AgCs2S4Ta (space group C2, monoclinic) by HSEsol -> formation energy per atom -1.19 eV/atom
CaAgBi (space group Pnma) by r2SCAN+rVV10 -> bulk modulus 52 GPa
Cl2GePr2 (space group P-3m1, trigonal) by PBE -> formation energy per atom -1.66 eV/atom
KLi2NaO2 (space group P4/nmm, tetragonal) by r2SCAN -> mass density 2.57 g/cm3, energy of cohesion 3.36 eV/atom
Co7Si (space group Im-3m, cubic) by r2SCAN -> volume 10.9 Å^3/atom
NbO2 (space group Immm) by r2SCAN -> volume 13.3 Å^3/atom [experiment: NbO2 (I41/a): volume = 11.69 Å³/atom (diffraction)]
AlCa2CoO5 (space group C2, monoclinic) by r2SCAN (remark: the magnetic order is undecided) -> maximum local magnetic moment 2.80 μB, net magnetization 0.22 T, energy gain of the FM state over the most stable alternative spin configuration 0.0 meV per magnetic atom
BCLiO4 (space group I-4, tetragonal) by r2SCAN -> formation energy per atom -1.93 eV/atom
CuSc2O4 (space group I4/mmm) by r2SCAN+rVV10 -> maximum local magnetic moment 0.48 μB, net magnetization 0.00 T, energy gain of the FM state over the most stable alternative spin configuration -86 meV per magnetic atom
monoclinic Gd2O3 by r2SCAN+rVV10 -> mass density 8.42 g/cm3, decomposition energy ΔE_d (compound minus competing phases) 7 meV/atom, energy of cohesion 7.19 eV/atom [experiment: density = 8.298 g/cm³ (monoclinic)]
Fe2RbS3 (space group Cmcm, orthorhombic) by r2SCAN -> maximum local magnetic moment 3.09 μB, net magnetization 0.00 T, energy gain of the FM state over the most stable alternative spin configuration -531 meV per magnetic atom
O11P4Sr (space group P1, triclinic) by r2SCAN -> calculated E_g 5.48 eV
CoFe2O4 (space group R3m) by r2SCAN+U -> mass density 5.21 g/cm3, decomposition energy ΔE_d (compound minus competing phases) 15 meV/atom [experiment: CoFe2O4 (spinel, Fd-3m): density = 5.29 g/cm³ (X-ray density)]
CuFe2LiS2Te2 (space group P2221, orthorhombic) by r2SCAN -> mass density 4.60 g/cm3, energy of cohesion 3.64 eV/atom
Sr2Zn2Sb3As (space group I4mm) by PBE -> magnetization M 0.00 μB/atom
Mn2FeWO6 (space group P1) by r2SCAN+U -> volume 11.4 Å^3/atom
C2TaU2 (space group C2/m, monoclinic) by r2SCAN -> formation energy per atom -0.44 eV/atom
Cs4Mn3F12 (space group Cmmm) by r2SCAN+U (remark: the magnetic order is undecided) -> magnetization M 0.00 μB/atom
DyPbRh4 (space group F-43m, cubic) by r2SCAN (remark: 4f moments left out) -> magnetization M 0.00 μB/atom
Ca2Na13P3U2 (space group R-3m, rhombohedral) by PET-OMat, Reuss's bound at 300 K, on a structure that the potential relaxed and DFT didn't -> MLFF Reuss bound on the bulk modulus at room temperature 9.6 GPa
Au2KSi2Sr (space group P-6m2, hexagonal) by r2SCAN -> mass density 6.20 g/cm3, energy of cohesion 3.56 eV/atom, density of states at the Fermi level 0.58 per eV per atom
CdF6Pb (space group R-3, rhombohedral) by r2SCAN -> mass density 5.76 g/cm3, decomposition energy ΔE_d (compound minus competing phases) -21 meV/atom, energy of cohesion 3.39 eV/atom
CuLaO (space group I4/mmm, tetragonal) by PBE -> volume 21.3 Å^3/atom
O6ReSr2Zr (space group P21/c, monoclinic) by r2SCAN -> volume 13.2 Å^3/atom
MoVW2 (space group Fm-3m, cubic) by r2SCAN -> mass density 14.13 g/cm3, decomposition energy ΔE_d (compound minus competing phases) 11 meV/atom, energy of cohesion 6.64 eV/atom, density of states at the Fermi level 0.42 per eV per atom
BaLu2ZnO5 (space group Pnma) by r2SCAN -> formation energy per atom -3.14 eV/atom
MnCrS2 (space group P2) by r2SCAN -> magnetization M 0.38 μB/atom
Cu2LiS4Sb (space group P-42m, tetragonal) by HSE06 -> calculated E_g 0.67 eV
Br2Cs2O4Os (space group R3m, rhombohedral) by r2SCAN+rVV10 -> formation energy per atom -1.43 eV/atom
Th5Si3N (space group P63/mcm), compare: mixture by LDA -> volume in the local-density approximation 22.51 Å^3/atom, E_f (LDA) -0.883 eV/atom
BePTi (space group Pnma, orthorhombic) by r2SCAN -> magnetization M 0.00 μB/atom
AlCoY (space group Cmcm, orthorhombic) by r2SCAN -> formation energy per atom -0.34 eV/atom